First-principles data

Calculations on a Br-for-O substitution in MgAl2O4 (magnesium aluminate) (I4_1/amd, no. 141) (1-in-16 replacement) with WC (remark: doubtful: it includes the strain energy of another functional's geometry) yield a substitutional energy of 8.06 eV. With HISS, we obtain for an In-for-Au substitution (site 1 of 3) in Ga3Au4La2Si (C222, no. 21) (1-in-12 replacement) a density of states within about 0.4 eV of the Fermi energy of 0.343 states/eV per atom. Calculations on a neutral vacancy on the Au sublattice in In2AuNa3 (Fd-3m, no. 227) (24-atom supercell) with mBEEF yield a density of states within about 0.4 eV of the Fermi energy of 0.348 states/eV per atom. Calculations on a Ni-for-Ir substitution in Al4IrYSi2 (P4/mmm, no. 123) (1-in-4 replacement) with GGA-PBEsol yield a density of states within about 0.4 eV of the Fermi energy of 0.332 states/eV per atom. Calculations on WGe2 (tungsten digermanide) (Fmmm, no. 69) with r²SCAN yield a mean atomic volume of 15.1 A^3/atom. With r²SCAN, we obtain for the (001) surface of Pt8Ni (I4/mmm) (7.7 Å film) a mean nearest-neighbor separation of 2.675 Å, a distance between the top and bottom atomic planes of the slab of 5.734 Å and a minimum interatomic distance of 2.613 Å. Calculations on Ag2SrLi2P2 (R-3m, no. 166) with HSE yield a density of states within about 0.4 eV of the Fermi energy of 0.041 states/eV per atom. With r2SCAN+rVV10, we obtain for LiCoPO4 (lithium cobalt phosphate) (C2/c, no. 15) a calculated maximum gap around the Fermi energy of 1.312 eV and a calculated occupied-unoccupied gap of 1.312 eV. Experiment gives LiCoPO4 (Pnma) an optical gap of 4.6 eV (powder, main absorption edge in diffuse reflectance).